First-principles data

Crystal & Space group & System & Theory & Remark & Result & measured \\
\hline
ordered Ga$_{0.75}$Al$_{0.25}$P & Pmm2, orthorhombic & - & PBE & - & hole mass (harmonic mean over directions) 0.237 m_e & - \\
Rh & - & - & rSCAN & - & bulk modulus 283 GPa & bulk modulus 266.5 GPa (300 K) \\
tetragonal HfNbO4 & P-4m2 & - & r2SCAN & - & density of states within about 0.2 eV of the Fermi level 0.678 states/eV per atom & - \\
rock-salt ScN & Fm-3m & on the lattice of HfN & LDA & without LO-TO splitting & highest zone-center phonon frequency 293 cm⁻¹ & ScN (Fm-3m): highest zone-centre phonon 340.7 cm⁻¹ (film, spectroscopic ellipsometry) \\
ordered Si$_{0.625}$Ge$_{0.375}$ & P-43m, cubic & at 1 GPa & PBEsol & - & volume 20.7 Å³ per atom & - \\
ordered Mg$_{0.5}$Zn$_{0.5}$F$_2$ & Cmmm, orthorhombic & +4.5% shear strain between [010] and [001] & PBE & - & lowest optical phonon at the zone centre (negative if imaginary) 76.73 cm⁻¹; mean electronic relative permittivity 2.219 & - \\
NaSnN & P6$_3$mc, hexagonal & -3% uniaxial strain along [0001], other dimensions held & PBEsol & - & static dielectric constant 13.2 & - \\
LaScAl$_2$O$_6$ & P4/mmm, tetragonal & on the lattice of LaYAl2O6 & LDA & - & mean distance to the nearest neighbour 1.979 Å; mean distance from the Sc site to its 12 nearest neighbours 2.569 Å & - \\